MnPdNi2 (space group I4/mmm) by SevenNet-0 (machine-learned potential) => bulk modulus B 135 GPa
L12 LaPd3 (space group Pm-3m, cubic) by GGA-PBEsol => bulk modulus B 131 GPa
Li2PbO2 (space group C2/c, monoclinic) by GGA-PBE => bulk modulus B 33 GPa
MgCu2-type BaPd2 by MACE-MPA-0 (machine-learned potential) => bulk modulus B 67 GPa
Al8P7As (space group Pmm2) by GFN1-xTB (tight binding) => bulk modulus B 69 GPa
YTiO3 (space group Pm-3m) by MACE-MPA-0 (machine-learned potential) => bulk modulus B 214 GPa; vs experiment: YTiO3 (orthorhombic perovskite (GdFeO3 type), Pnma): bulk modulus = 163 GPa (295 K, synchrotron powder XRD in diamond-anvil cell)
Ga4Al3P7 (space group R3m, rhombohedral) by PET-MAD-S 1.6 (machine-learned potential) => bulk modulus B 79 GPa
In6Al2N7As (space group Cm, monoclinic) by PET-OMAD-S (machine-learned potential) => bulk modulus B 122 GPa
orthorhombic InS (space group Pnnm) by LDA => bulk modulus B 39 GPa
TaNb2C3 (space group I4/mmm, tetragonal) by SevenNet-l3i5 (machine-learned potential) => bulk modulus B 307 GPa
HfZrSnSe6 (space group P3m1, trigonal) by SevenNet-0 (machine-learned potential) => bulk modulus B 61 GPa
Co2NiCu (space group P-6m2, hexagonal) by EAM (force field) => bulk modulus B 158 GPa
ordered PdSi0.5Ge0.5 (space group Pmc2_1, orthorhombic) by SevenNet-0 (machine-learned potential) => bulk modulus B 123 GPa
LaNdO3 (space group P3m1, trigonal) by SevenNet-0+D3(BJ) (machine-learned potential) => bulk modulus B 118 GPa
fluorite-type PtGa2 (space group Fm-3m, cubic) by r²SCAN => bulk modulus B 134 GPa
InSc3O6 (space group R-3, rhombohedral) by GGA-PBE => bulk modulus B 168 GPa